PdCuGa [I4mm]
functional: DFT (PBEsol)
remark: without LO-TO splitting
highest-frequency Γ mode without LO–TO splitting: 201 1/cm

SrOs2O6 [P-31m, #162]
functional: DFT (PBEsol)
remark: without LO-TO splitting
highest-frequency Γ mode without LO–TO splitting: 654 1/cm

Pd2Ni2Zn3 [R-3m]
functional: MACE-MPA-0 (machine-learned potential)
remark: without LO-TO splitting
highest-frequency Γ mode without LO–TO splitting: 202 1/cm

Li2PdI6 [P-31m, #162]
functional: rVV10
remark: without LO-TO splitting
highest-frequency Γ mode without LO–TO splitting: 243 1/cm

SrPdTe [P-6m2, #187]
functional: PET-MAD-S 1.6 (machine-learned potential)
remark: without LO-TO splitting
highest-frequency Γ mode without LO–TO splitting: 172 1/cm

SrMgPt2Sn [I-4m2, #119]
functional: PET-MAD-S 1.6 (machine-learned potential)
remark: without LO-TO splitting
highest-frequency Γ mode without LO–TO splitting: 257 1/cm

Ti4Ta2C5 [C2/m, #12]
functional: PET-OMAD-S (machine-learned potential)
remark: without LO-TO splitting
highest-frequency Γ mode without LO–TO splitting: 802 1/cm

PtNiGa [C2/m]
functional: MACE-MPA-0 (machine-learned potential)
remark: without LO-TO splitting
highest-frequency Γ mode without LO–TO splitting: 200 1/cm

V3W3Mo [P-1]
functional: MACE-MPA-0 (machine-learned potential)
remark: without LO-TO splitting
highest-frequency Γ mode without LO–TO splitting: 281 1/cm

MgAuBiTe3 [P21/m, #11]
functional: r2SCAN meta-GGA
remark: without LO-TO splitting
highest-frequency Γ mode without LO–TO splitting: 261 1/cm

NbRh2Al [P4/mmm, #123]
functional: PET-OMat-S (machine-learned potential)
remark: without LO-TO splitting
highest-frequency Γ mode without LO–TO splitting: 328 1/cm

Sc8C2N3 [C2/m, #12]
functional: PET-OMAD-S (machine-learned potential)
remark: without LO-TO splitting
highest-frequency Γ mode without LO–TO splitting: 572 1/cm

BaRuIrGe2 [I-4m2, #119]
functional: DFT (PBEsol)
remark: without LO-TO splitting
highest-frequency Γ mode without LO–TO splitting: 272 1/cm

Ti7Rh [Immm]
functional: DFT (PBEsol)
remark: without LO-TO splitting
highest-frequency Γ mode without LO–TO splitting: 266 1/cm

BaCaHgBi2 [Cmc21]
functional: SevenNet-l3i5 (machine-learned potential)
remark: without LO-TO splitting
highest-frequency Γ mode without LO–TO splitting: 152 1/cm

ordered MgSe0.5Te0.5 [R-3m, #166]
functional: DFT-LDA
remark: without LO-TO splitting
highest-frequency Γ mode without LO–TO splitting: 315 1/cm

BaBi2O4 [R-3m, #166]
functional: rVV10
remark: without LO-TO splitting
highest-frequency Γ mode without LO–TO splitting: 633 1/cm

Hf5Rh4Cu [P4/mmm, #123]
functional: DFT (PBEsol)
remark: without LO-TO splitting
highest-frequency Γ mode without LO–TO splitting: 166 1/cm

CaSb2F12 [C2, #5]
functional: SevenNet-l3i5+D3(BJ) (machine-learned potential)
remark: without LO-TO splitting
highest-frequency Γ mode without LO–TO splitting: 685 1/cm

BaLaPd2Sb2 [P-3m1]
functional: DFT (PBEsol)
remark: without LO-TO splitting
highest-frequency Γ mode without LO–TO splitting: 191 1/cm

IrBiS [Pca21, #29]
functional: SevenNet-l3i5+D3(BJ) (machine-learned potential)
remark: without LO-TO splitting
highest-frequency Γ mode without LO–TO splitting: 328 1/cm
measured: IrBiS (P213): highest zone-centre phonon 328.8 cm⁻¹ (single crystal, 295 K, Raman)

ordered Hf0.5Zr0.5Cu3 [R-3, #148]
functional: MACE-MPA-0 (machine-learned potential)
remark: without LO-TO splitting
highest-frequency Γ mode without LO–TO splitting: 214 1/cm

ReSTe [P-1, #2]
functional: rVV10
remark: without LO-TO splitting
highest-frequency Γ mode without LO–TO splitting: 402 1/cm

Ca6PdAu5 [Cmmm, #65]
functional: DFT (PBEsol)
remark: without LO-TO splitting
highest-frequency Γ mode without LO–TO splitting: 215 1/cm

RbMgCrF6 [P312]
functional: SevenNet-0 (machine-learned potential)
remark: without LO-TO splitting
highest-frequency Γ mode without LO–TO splitting: 497 1/cm

ordered Mg1.5Zn4.5Al [Immm, #71]
functional: MACE-MPA-0 (machine-learned potential)
remark: without LO-TO splitting
highest-frequency Γ mode without LO–TO splitting: 254 1/cm

TiAuCuIn [F-43m, #216]
functional: MACE-MPA-0 (machine-learned potential)
remark: without LO-TO splitting
highest-frequency Γ mode without LO–TO splitting: 155 1/cm

Ta3Mo8 [C2/m, #12]
functional: PET-MAD-S 1.6 (machine-learned potential)
remark: without LO-TO splitting
highest-frequency Γ mode without LO–TO splitting: 237 1/cm

Pt2PdTe6 [P-31m, #162]
functional: DFT (PBEsol)
remark: without LO-TO splitting
highest-frequency Γ mode without LO–TO splitting: 177 1/cm

V2WSi2 [P4/mbm, #127]
functional: PET-OMAD-S (machine-learned potential)
remark: without LO-TO splitting
highest-frequency Γ mode without LO–TO splitting: 501 1/cm

Cu5GaAl2 [I4/mmm, #139]
functional: DFT (PBEsol)
remark: without LO-TO splitting
highest-frequency Γ mode without LO–TO splitting: 317 1/cm

Hf2PtSi2 [P4/mbm, #127]
functional: DFT (PBEsol)
remark: without LO-TO splitting
highest-frequency Γ mode without LO–TO splitting: 464 1/cm